PBE+D3 gives rhombohedral CsRbO6Cl2 (space group R3m) a calculated largest gap near EF of 5.306 eV and a calculated electronic gap between occupied and empty levels of 5.306 eV.
PBEsol gives monoclinic GeSiN2O (001) (space group P21) (19.3 Å film) an ionization potential (IP) of 6.5 eV.
PBE+D4 predicts that a sheet of Ga2TeSe (space group P-3m1) (2 layers) has an ionization potential (IP) of 5.3 eV.
PBEsol gives the (010) surface of WNbO4 (space group Cmmm) (3.5 Å film) a calculated band gap of 0.0 eV.
HSE06@PBE predicts that B1 zinc(II) oxide has a calculated band gap of 2.7 eV. In experiments on ZnO (phase not stated), the band gap is 3.37 eV (intrinsic ZnO).
MEAM (force field) predicts that Fe3Co2Ni (space group P4/mmm) has a bulk modulus of 201 GPa.
rev-vdW-DF2 gives the point defect Sc_Zr in C14 ZrOs2 (1 in 12) a DOS near EF (about ±0.4 eV) of 0.903 states/eV per atom.
optB88-vdW predicts that monoclinic GaAl4As5 (010) (space group Cm) (4.0 Å film) has an ionization potential (IP) of 5.8 eV.
SevenNet-l3i5+D3(BJ) (machine-learned potential) predicts that C substituting for N (site 4 of 4) in α-Si3N4 (space group P31c) (1 in 16) has a substitution energy of 3.9 eV.
r²SCAN+D3(BJ) predicts that monoclinic WSeTe (space group Pm) has an enthalpy of formation of -0.3 eV/atom.
PBEsol predicts that a (11-20) film of VN (about 8 Å thick, with W for the outermost V) (remark: doubtful) has a mean nearest-neighbour distance of 2.013 angstrom, a thickness t measured between outermost atomic centres of 6.809 angstrom and a dNN between a substituted site and the rest of the film of 1.976 angstrom.
LDA gives orthorhombic Ru2Pt (001) (space group Immm) (16.5 Å film) an electron work function of 4.4 eV.
HSE06 gives the point defect B_Be in tetragonal BeTeO4 (space group I-4) (1 in 5) a calculated largest gap near EF of 4.059 eV and a calculated electronic gap between occupied and empty levels of 0.000 eV.
r²SCAN predicts that orthorhombic RuCo3Ni2 (110) (space group Pmmm) (8.1 Å film) (remark: doubtful: it includes the strain energy of another functional's geometry) has an E_surf of 2.2 J m⁻².
MACE-MPA-0 (machine-learned potential) predicts that monoclinic Sn3Ge3SeS2Te3 (space group Cm) has a vt (polycrystal) of 1.617 km/s and a Debye temperature ΘD from the average sound velocity of 177.6 K.
PBE gives a (010) film of HfZrSi2 (about 11 Å thick (on the ordered crystal's own axes), with Nb for the outermost Zr) a mean nearest-neighbour distance of 2.559 angstrom, a thickness t measured between outermost atomic centres of 9.437 angstrom and a dNN between a substituted site and the rest of the film of 2.525 angstrom.
PBE gives SnGe2C3 (space group Imm2) (remark: doubtful: it includes the strain energy of another functional's geometry) an enthalpy of formation of 0.6 eV/atom.
PBE+D3(BJ) gives a two-dimensional crystal of trigonal ZrSSe (space group P3m1) (1 layer) a cleaving energy of 0.4 J m⁻².
HSE06@PBE gives orthorhombic magnesium ditantalate (space group Pmn21) a calculated band gap of 5.1 eV. Experimentally, MgTa2O6 (P42/mnm) has an optical gap of 4.28 eV (at an unstated temperature, from the absorption edge in transmission, on a single crystal).
PW91 predicts that cubic potassium tetrathioantimonate (001) (space group I-43m) (15.3 Å film) (remark: doubtful: it includes the strain energy of another functional's geometry) has an E_surf of 0.3 J m⁻².
r²SCAN predicts that the (111) surface of vacancy-ordered double perovskite Cs2WCl6 (space group Fm-3m) (6.1 Å film) has an electron work function of 3.9 eV.
PBE gives the (110) surface of WP (space group I41md) (3.4 Å film) a calculated band gap of 0.0 eV. Measurements on bulk WP (B31, Pnma) find a band gap of 0 eV (a metal, no gap).
r²SCAN predicts that N substituting for O (site 3 of 5) in Sc2GeSiO7 (space group Cm) (14.3% N) has a net spin magnetisation per cell of 1 Bohr magnetons.
PBEsol predicts that the (10-10) surface of LuY (space group R-3m) (4.0 Å film) has an electron work function of 3.1 eV.
PBE gives the neutral point defect V_Ta in cubic K2TaNbO6 (space group Fm-3m) (40-atom cell) (remark: doubtful: the moment doesn't fit the electron count, so bands are partly filled on this k-mesh) a net spin magnetisation per cell of 4.583 Bohr magnetons and a maximum local spin moment of 0.563 Bohr magnetons.
PBE+D3(BJ) gives orthorhombic Cu2SeTe (space group Pmm2) an a of 3.047 angstrom, a cell parameter along the b axis of 3.949 angstrom, a c-axis length of 6.432 angstrom, a density of 7.158 g cm⁻³, a mean nearest-neighbour distance of 2.482 angstrom and an average layer-to-layer distance of 6.432 angstrom.
r²SCAN gives hexagonal Zr6NiTe2 (space group P-62m) a DOS near EF (about ±0.4 eV) of 0.634 states/eV per atom.
PBEsol predicts that monoclinic InGa2Al3P6 (space group Cm) has an ε(0) of 12.
optB88-vdW predicts that trigonal SrZn2As2 (11-20) (space group P-3m1) (6.4 Å film) (remark: doubtful: it includes the strain energy of another functional's geometry) has an E_surf of 0.8 J m⁻².
PBEsol gives L10 NiPd (space group P4/mmm) a net magnetization of 0.5 μ_B/atom.
PET-OMAD-S (machine-learned potential) predicts that TaNbSb2 (space group Imm2) has an enthalpy of formation of -0.1 eV/atom.
MACE-MPA-0 (machine-learned potential) predicts that orthorhombic SrSnS3 (space group Pnma) has a mean atomic volume of 23 Å³ per atom.